Calculated properties

With DFT (LDA), we obtain for orthorhombic Co$_2$PtNiSi$_4$ [Amm2] a magnetic moment of 0.00 μ_B/atom.
With hybrid DFT (HSE06), we obtain for La2YIn3S6 [C2/m] (+1.5% biaxial strain in the (010) plane) a computed direct gap E$_g$,dir of 2.329 eV, a directional harmonic mean hole mass ⟨1/m$_h$*⟩⁻¹ of 0.345 m_0, a strain energy E$_s$ of 2.973 meV atom⁻¹ and a mean in-plane stress (negative in compression) of 1.203 GPa.
Calculations on tetragonal Ag$_2$LiSbS$_4$ [I-42m] with DFT-PBEsol yield a computed band gap of 0.40 eV.
With MACE-MPA-0 (machine-learned potential), we obtain for tetragonal CaIr$_2$In$_2$ [I4/mmm] (started as I4/mmm) a heat of formation of -0.29 eV atom⁻¹.
With DFT-PBEsol, we obtain for tetragonal Hf$_4$ZrMn$_5$ [P4/mmm] (spins ferromagnetic) a heat of formation of -0.14 eV atom⁻¹.
Calculations on orthorhombic Ba$_3$BiAs$_4$ [Immm] (+1.5% uniaxial strain along [001]) with DFT-PBEsol yield a volume per atom of 32.9 Å3/atom.
Calculations on orthorhombic lanthanum yttriate [Imma] (+2% biaxial strain in the (100) plane, other dimensions held) with hybrid DFT (HSE06) yield an electron effective mass of 0.62 m_0.
Calculations on tetragonal K$_2$InH$_5$ [P4/mmm] with DFT (LDA) yield a volume per atom of 16.1 Å3/atom.
With DFT-PBEsol, we obtain for Pb6SiGeO2 [P4/mmm] a heat of formation of -0.13 eV atom⁻¹.
With DFT (r2SCAN), we obtain for orthorhombic Mn$_3$Bi [Cmcm] a volume per atom of 19.5 Å3/atom.
With rev-vdW-DF2, we obtain for CdAl2SnO6 [P-3m1] (-2% biaxial strain in the (0001) plane) a volume per atom of 11.8 Å3/atom.
Calculations on triclinic C$_{14}$H$_{12}$N$_2$S$_4$ [P-1] with rVV10 (remark: without LO-TO splitting) yield a highest phonon wavenumber at q = 0 (without LO–TO splitting) of 3140 cm^-1.
With WC, we obtain for cubic WGaF$_6$ [F-43m] a volume per atom of 17.4 Å3/atom.
With r²SCAN+rVV10, we obtain for monoclinic ZrWSe$_4$ [P2/m] a bulk elastic modulus of 40 GPa.
Calculations on PbPtO4 [P2/m, monoclinic] with DFT (LDA) (remark: doubtful: it includes the strain energy of another functional's geometry) yield a heat of formation of -0.98 eV atom⁻¹.
With hybrid DFT (HSE06), we obtain for cubic VInF$_3$ [Pm-3m] a maximum local spin moment of 2.698 μ_B and a median energy of optical excitations of 8.007 eV.
With DFT (r2SCAN), we obtain for orthorhombic SrAgO$_2$ [Cmmm] a cell length a of 7.225 Å, a b of 9.988 Å, a c lattice constant of 3.392 Å, a density of 6.172 g/cm^3 and an average nearest-neighbor distance ⟨d$_{NN}$⟩ of 2.211 Å.
Calculations on spinel cadmium indium oxide [Fd-3m] (at 4 GPa) with hybrid DFT (HSE06) yield a volume per atom of 13.6 Å3/atom. Experimentally, CdIn2O4 (Fd-3m) at ambient pressure has a volume of 13.75 Å³/atom (diffraction).
Calculations on tetragonal Ca$_4$Au$_3$Sb [I4/mmm] with DFT (r2SCAN) (remark: without LO-TO splitting) yield a highest phonon wavenumber at q = 0 (without LO–TO splitting) of 234 cm^-1.
With DFT-PBEsol, we obtain for orthorhombic Al$_3$N$_2$As [Cmc2$_1$] (+0.75% biaxial strain in the (001) plane) a computed direct gap E$_g$,dir of 1.972 eV.
Calculations on rhombohedral Pb$_7$SSe$_5$Te [R3m] with DFT (r2SCAN) yield a volume per atom of 29.8 Å3/atom.
With DFT-PBEsol, we obtain for tetragonal ScPb$_2$TaO$_6$ [P4/mmm] (at 8 GPa) a volume per atom of 12.8 Å3/atom.
With DFT (LDA), we obtain for triclinic C$_2$H$_6$N$_{10}$O$_2$ [P-1] (+2% biaxial strain in the (001) plane) a computed direct gap E$_g$,dir of 3.410 eV.
With r²SCAN+D3(BJ), we obtain for C16H8Br8GaS4Se8 [C2/c] (-0.5% uniaxial strain along [001]) a cell length a of 38.41 Å, a b of 7.155 Å, a c lattice constant of 12.97 Å, a density of 3.292 g/cm^3, an average nearest-neighbor distance ⟨d$_{NN}$⟩ of 1.565 Å and a shortest C–X distance (X in the first shell) of 1.089 Å. As measured, C16H8Br8GaS4Se8 (C2/c) has a = 38.506, b = 7.214, c = 13.084 Å (293 K, X-ray diffraction, on the paper's own axes).